{"compound": "RhVO4", "space_group": "I41md, no. 109", "method": "r²SCAN", "average volume per atom [Å^3/atom]": 10}
{"compound": "GeCl3(NMe2), 450 °C", "method": "B3LYP-D3(BJ) saddle energies with OrbMol vibrations in transition-state theory and a hole-coating simulation", "log10 of the precursor exposure needed to coat the hole, in Pa·s": 4.05, "log10 of the fractional coverage of the slower surface": -0.06}
{"compound": "Sr3AlP3", "space_group": "Cmce, no. 64", "method": "r²SCAN", "net spin moment [Bohr magnetons per atom]": 0.0}
{"compound": "LaNiAl", "space_group": "P-62m, no. 189", "method": "r²SCAN", "density [g cm⁻³]": 6.20, "energy above the convex hull of competing phases [meV/atom]": 39, "crystal binding energy relative to isolated atoms [eV/atom]": 4.55, "electronic density of states at the Fermi level N(EF) [per eV per atom]": 0.78}
{"compound": "BaLaYMgPo5", "space_group": "Cmc21, no. 36", "method": "r²SCAN+rVV10", "ΔEf [eV/atom]": -1.4}
{"compound": "LiNiN", "space_group": "P-6m2, no. 187", "method": "r²SCAN+rVV10", "density [g cm⁻³]": 3.55, "crystal binding energy relative to isolated atoms [eV/atom]": 3.85}
{"compound": "ScZr3", "space_group": "Pm-3m, no. 221", "system": "(110) surface", "method": "GGA-PBE", "surface energy per unit area [J/m²]": 1.6}
{"compound": "NiAs-type NiPo", "system": "(11-20) surface, another cut, no spin", "method": "r²SCAN+rVV10", "work function Φ [eV]": 4.5}
{"compound": "CaSiN2", "space_group": "Pna21", "method": "an estimate of Eu²⁺'s light (r²SCAN+U ΔSCF and a learned potential's force constants)", "estimated Stokes shift of the Eu²⁺ emission [eV]": 0.31, "estimated FWHM of the Eu²⁺ emission band at 300 K [meV]": 226}
{"compound": "silicon with an initial As concentration of 5×10²⁰ cm⁻³ in the top 40 nm and 1×10¹⁸ cm⁻³ background B, after 0.0013 s of diffusion at 1250 °C and 5 times the interstitial level", "method": "VASP (LDA)", "Rs [Ω/sq]": 135, "surface concentration of electrically active dopant [10¹⁹ cm⁻³]": 27.9}
{"compound": "chalcopyrite CuBSe2", "method": "r²SCAN+rVV10", "average volume per atom [Å^3/atom]": 17}
{"compound": "La3Ni4Si4", "space_group": "Immm, no. 71", "method": "r²SCAN", "ΔEf [eV/atom]": -0.8}
{"compound": "Ni2BiSb", "space_group": "P-6m2, no. 187", "method": "r²SCAN", "density [g cm⁻³]": 10.23, "energy above the convex hull of competing phases [meV/atom]": 22, "crystal binding energy relative to isolated atoms [eV/atom]": 3.64, "electronic density of states at the Fermi level N(EF) [per eV per atom]": 0.52}
{"compound": "SnSiS3", "space_group": "P21/c, no. 14", "method": "r²SCAN+rVV10", "density [g cm⁻³]": 3.13, "crystal binding energy relative to isolated atoms [eV/atom]": 4.13}
{"compound": "Na2BaSiTe4", "space_group": "I-42m, no. 121", "method": "r²SCAN+rVV10", "ΔEf [eV/atom]": -1.0}
{"compound": "ordered NiSb1.5P0.5", "space_group": "Pm, no. 6", "method": "r²SCAN", "ΔEf [eV/atom]": -0.2}